First-principles data

| compound | symmetry | case | functional | remark | result | lab value |
|---|---|---|---|---|---|---|
| tetragonal Cu<sub>2</sub>CaSiP | I4mm | - | BEEF-vdW | - | volume 16 Å³/atom | - |
| monoclinic AsOF | P2<sub>1</sub> | - | r²SCAN+D3(BJ) | without LO-TO splitting | top optical phonon 802 cm-1 | - |
| RbScGeCl6 | P312 | - | r²SCAN | - | energy of formation -1.9 eV/atom | - |
| orthorhombic Au<sub>2</sub>AgSF<sub>2</sub> | Immm | - | GGA-PBEsol | doubtful: the cell and its end members may not have kept one structure | energy of mixing from Ag3SF2 and Au3SF2 in the Immm structure 43.26 meV/atom | - |
| monoclinic AgCuFr<sub>2</sub>S<sub>3</sub>O | Cm | - | r²SCAN | - | energy of formation -0.7 eV/atom | - |
| hcp iron | - | - | MEAM (force field) | - | lowest optical phonon at the zone centre (negative if imaginary) 127.3 cm⁻¹ | - |
| trigonal ScLiSTe | P3m1 | - | rSCAN | - | volume 24 Å³/atom | - |
| tetragonal GaBAs<sub>2</sub> | P-4m2 | - | r²SCAN | - | lowest optical phonon at the zone centre (negative if imaginary) 123.3 cm⁻¹; mean lattice thermal conductivity at 300 K 57.49 W/(m K); lattice thermal conductivity across the c axis at 300 K 61.58 W/(m K); mean lattice thermal conductivity at 300 K with a single isotope of each element 60.98 W/(m K) | - |
| hexagonal AlW<sub>2</sub>C | P6<sub>3</sub>/mmc | biaxially strained by -2.25% in the (10-10) plane, cell otherwise fixed | HSE | - | lowest optical phonon at the zone centre (negative if imaginary) 64.73 cm⁻¹ | - |
| ScInN2 | P4/nmm | - | r²SCAN | - | volume 12 Å³/atom | - |
| BaSWO6 | P3 | - | GGA-PBEsol | - | density 5.374 g/cm³; mean distance to the nearest neighbour 1.766 Å; lattice constant a 5.392 Å; lattice constant c 5.513 Å; mean distance from the S site to its 3 nearest neighbours 1.581 Å | - |
| monoclinic Ga<sub>2</sub>Ag<sub>2</sub>S<sub>3</sub>Te | C2 | (010)-plane biaxial strain: +0.75% | OFR2 | - | volume 23 Å³/atom | - |
| hexagonal Mn<sub>3</sub>Ge | - | -2.25% [0001] uniaxial strain | OFR2 | - | net moment 2.4 μB/atom | unstrained Mn3Ge (D0_22, I4/mmm): saturation moment per atom = 0.23 μB (298 K, composition Mn3.4Ge) |
| orthorhombic zirconium disilicide | Cmcm | (001)-plane biaxial strain: -3% | r²SCAN | - | lattice constant a 3.578 Å; lattice constant b 14.42 Å; lattice constant c 3.727 Å; density 5.093 g/cm³; mean distance to the nearest neighbour 2.558 Å; shortest distance from Zr to its first shell of neighbours 2.691 Å | ZrSi2 (Cmcm): a = 3.72, b = 14.76, c = 3.67 Å (diffraction, on the paper's own axes); unstrained ZrSi2 (orthorhombic, Cmcm): density = 4.88 g/cm³ (theoretical density) |
| hexagonal Nb<sub>3</sub>WC<sub>4</sub> | P-6m2 | - | r²SCAN | - | theoretical band gap 0.0 eV | - |
| delafossite silver indium oxide | - | -2.4% [1-100] uniaxial strain | optB86b-vdW | - | energy relative to the unstrained cell 3.705 meV/atom; uniaxial stress, positive in tension -3.096 GPa | - |
| rhombohedral W<sub>2</sub>TaB<sub>6</sub> | R-3m | -1% [11-20] uniaxial strain | mBEEF | - | density of states within about 0.2 eV of the Fermi level 0.299 states/eV per atom; energy relative to the unstrained cell 1.484 meV/atom; uniaxial stress, positive in tension -5.460 GPa | - |
| orthorhombic Rh<sub>3</sub>Ca<sub>2</sub> | Immm | - | r²SCAN+rVV10 | - | volume 20 Å³/atom | - |
| Ni2InSn | P-6m2 | - | LDA (VWN) | - | density of states within about 0.4 eV of the Fermi level 0.519 states/eV per atom | - |
| cubic AuCaSrAs | F-43m | - | HSE | - | theoretical smallest direct gap 0.739 eV; hole mass (harmonic mean over directions) 0.140 m_e; shear modulus (Hill average) 26.65 GPa; Young's modulus (Hill average) 67.50 GPa; elastic constant C11 110.3 GPa; elastic constant C12 17.05 GPa | - |
| monoclinic LaAcNa<sub>2</sub>Se<sub>4</sub> | P2/m | - | r²SCAN | - | theoretical band gap 2.6 eV | - |
| TaTiMo10 | P-1 | - | SOGGA | - | density of states within about 0.4 eV of the Fermi level 0.546 states/eV per atom | - |
| orthorhombic Zn<sub>3</sub>HgSe<sub>3</sub>Te | Pmm2 | - | PET-OMAD-S (machine-learned potential) | - | energy of formation -0.5 eV/atom | - |
| tetragonal Ba1 Ca2 O1 P2 Sr1 | I4mm | +1% uniaxial deformation along [001], cell otherwise fixed | LDA | - | energy relative to the unstrained cell 0.654 meV/atom; uniaxial stress, positive in tension 0.997 GPa | - |
| trigonal AlSc<sub>4</sub>YN<sub>6</sub> | P-3m1 | - | HSE | - | theoretical band gap 1.0 eV | - |
| Sc2RuIr | P4/mmm | - | HSE | doubtful: it includes the strain energy of another functional's geometry | energy of formation -1.0 eV/atom | - |
| monoclinic GaInCu<sub>2</sub>O<sub>4</sub> | C2/m | - | r²SCAN | doubtful | hole mass (harmonic mean over directions) 2.935 m_e | - |
| KAgZn3S3O | Cm | - | r²SCAN | doubtful | hole mass (harmonic mean over directions) 1.096 m_e | - |
| trigonal indium(I) selenide | P-3m1 | - | PET-OMAD-S (machine-learned potential) | - | lowest optical phonon at the zone centre (negative if imaginary) 82.07 cm⁻¹ | - |
| orthorhombic RhYC<sub>2</sub> | Amm2 | +2% [010] uniaxial strain | PBEsol+DMFT | - | largest lasting moment of a d shell in the paramagnet 0.024 μB; largest instantaneous moment of a d shell 1.252 μB; mass enhancement of the quasiparticles 1.048 | - |
| tetragonal Al<sub>3</sub>NAs<sub>2</sub> | I-4m2 | -0.75% [110] uniaxial strain | M06-SX | - | theoretical band gap 1.1 eV | - |
| cubic Ba<sub>2</sub>AsTaO<sub>6</sub> | Fm-3m | - | LDA | doubtful: it includes the strain energy of another functional's geometry | energy of formation -2.9 eV/atom | - |